DFT results

When a neutral missing copper atom in Heusler Ni₂CuSb (32-atom simulation cell) is calculated with DFT (r2SCAN), the density of electronic states g(E) within roughly 0.4 eV on either side of the Fermi level is 0.518 states/eV per atom.
We ran r2SCAN+rVV10 on a substitutional niobium impurity at the tungsten site in W₂OF₈ in C2/m, no. 12 (1 out of 6) (remark: doubtful) and found that its substitution energy is -3.20 eV.
We ran DFT (PBEsol) on La₂Y₃PdPt in P-1, no. 2 and found that its E_f is -0.61 eV/atom.
When a neutral Ba vacancy (site 2 of 3) in Ba4Bi2O in P21/m (28-atom cell, from the pure elements) is calculated with DFT (PBEsol) (remark: doubtful: the cell, or its vacuum, may be too small for this result), the formation energy E_f is 3.21 eV.
When Nb₆MoRu in Pm-3, no. 200 is calculated with r2SCAN+SOC, the density of electronic states g(E) within roughly 0.4 eV on either side of the Fermi level is 0.945 states/eV per atom.
We ran HISS on the (100) surface of Ca₄ZnO₅ in I4, no. 79 (11.0 Å thin film) and found that its electron affinity (EA) is 1.00 eV.
When the (001) surface of NbPtSi in Pnma (14.7 Å film) is calculated with hybrid DFT (HSE06) (remark: doubtful: it includes the strain energy of another functional's geometry), the surface energy σ is 2.46 J/m2.
We ran DFT (PBEsol) on a substitutional ruthenium impurity at the zinc site in Zn₂SiO₄ in I-42d, no. 122 (1 out of 16) (remark: doubtful: two programs disagree under PBEsol) and found that its largest local spin magnetic moment μ_spin is 1.278 μB.
We ran DFT (r2SCAN) on W substituting for Cr in BaCrO4 in I41/a (1 in 10) (remark: doubtful: two programs disagree under PBEsol) and found that its substitution energy is -1.76 eV.
We ran r2SCAN+D3(BJ)-ATM on a substitutional indium impurity at the zinc site in LiNbO3-type ZnGeO₃ (1 out of 8) (remark: doubtful) and found that its substitution energy is 1.56 eV.
When Sr₂Ni₄Mg₃Zn₃ in Cmmm, no. 65 is calculated with DFT (r2SCAN), the Debye characteristic temperature from elastic data is 328.6 K.
We ran r2SCAN+SOC on a substitutional gold impurity at the zinc site in Rh₂NiZn₄ in I4/mmm, no. 139 (1 out of 16) and found that its substitution energy is 1.07 eV.
We ran BEEF-vdW on the (10-10) surface of RuZn₂Si in P6₃/mmc, no. 194 (6.9 Å thin film) (remark: doubtful) and found that its density of electronic states g(E) within roughly 0.2 eV on either side of the Fermi level is 0.465 states/eV per atom.
We ran DFT (LDA) on a substitutional calcium impurity at the yttrium site in YF₃ in P-3c1, no. 165 (1 out of 6) and found that its M_tot per cell is 0.957 μB and its largest local spin magnetic moment μ_spin is 0.095 μB.
We ran r2SCAN+rVV10 on the (110) surface of HfZrTi₂N₄ in P4mm, no. 99 (11.0 Å thin film) and found that its surface energy σ is 1.71 J/m2.
We ran DFT (LDA) on a neutral tin-on-selenium antisite defect (site 4 of 4) in Pb₅Sn₂Se₇ in Immm, no. 71 (28-atom cell, μi = μi(pure element)) (remark: doubtful: it includes the strain energy of another functional's geometry) and found that its formation energy E_f is 2.28 eV.
We ran DFT (r2SCAN) on Al10As8BiP in P-4 and found that its V/N is 23.4 Å³/atom.
We ran SCAN+rVV10 on Li2HgBr4 in I-4 and found that its computed band gap is 2.74 eV.
When Pb₆Te₃Se₂S in Pmm2, no. 25 is calculated with hybrid DFT (HSE06), the E_f is -0.50 eV/atom.
When Hg₃ZrSe₂Br₆ in P2₁/c, no. 14 is calculated with DFT (r2SCAN), the V/N is 31.1 Å³/atom. In the lab, Hg3ZrSe2Br6 (P21/c) shows a volume of 29.88 Å³/atom (diffraction).
When YPt₃Ga₃ in R-3, no. 148 is calculated with DFT (PBEsol), the density of electronic states g(E) within roughly 0.4 eV on either side of the Fermi level is 0.261 states/eV per atom.
When Ta₂WMoO₁₁ in R3m, no. 160 is calculated with r2SCAN+rVV10 (remark: doubtful), the harmonic mean of the directional hole effective masses is 2.228 m0.
When Ca₄AlSn₃ in C2/c, no. 15 is calculated with vdW-DF2, the density of electronic states g(E) within roughly 0.4 eV on either side of the Fermi level is 0.264 states/eV per atom.
We ran AM05 on the (110) surface of LaZrPd₂ in P4/mmm, no. 123 (4.7 Å thin film) (remark: doubtful: it includes the strain energy of another functional's geometry) and found that its surface energy σ is 1.18 J/m2.
When the (110) surface of HfPd₂Ag in P4/mmm, no. 123 (4.8 Å thin film) is calculated with hybrid DFT (HSE06), the density of electronic states g(E) within roughly 0.2 eV on either side of the Fermi level is 0.343 states/eV per atom.
We ran DFT (r2SCAN) on Sn substituting for Cu (site 2 of 2) in famatinite Cu3SbS4 in I-42m (1 in 12) and found that its density of electronic states g(E) within roughly 0.4 eV on either side of the Fermi level is 0.381 states/eV per atom.
When Zr2N2O in I4/mmm is calculated with DFT (r2SCAN) (remark: doubtful), the electron effective mass is 0.37 m0.
When a substitutional cadmium impurity at the hafnium site in tetragonal SrHfO₃ (1 out of 6) is calculated with DFT (r2SCAN), the cell parameter a is 5.750 Å, the cell length c is 8.319 Å, the average distance from the dopant site to its 6 nearest neighbors is 2.185 Å and the volume change per atom is 1.238 %.
We ran v2-sregTM on the (10-10) surface of Ag3Sn in P63/mmc (10.3 Å film) (remark: doubtful) and found that its density of electronic states g(E) within roughly 0.2 eV on either side of the Fermi level is 0.410 states/eV per atom.
When the (10-10) surface of Fe₇GaAl₄ in P-3m1, no. 164 (3.5 Å thin film) is calculated with hybrid DFT (HSE06), the computed band gap is 0.00 eV.
When LaBiO₂I₂ in P4mm, no. 99 is calculated with HSE06+D3, the cell parameter a is 4.055 Å, the cell length c is 9.454 Å, the crystallographic density Dx is 6.770 g/cm^3, the mean distance to the closest neighbouring atom is 2.708 Å and the average distance d_avg from I to the 17 nearest atoms is 3.907 Å.
When a neutral missing copper atom (4-fold site) in CaCu₂P₂ in P4/nmm, no. 129 (30-atom cell, μi = μi(pure element)) is calculated with DFT (PBEsol), the formation energy E_f is 1.03 eV.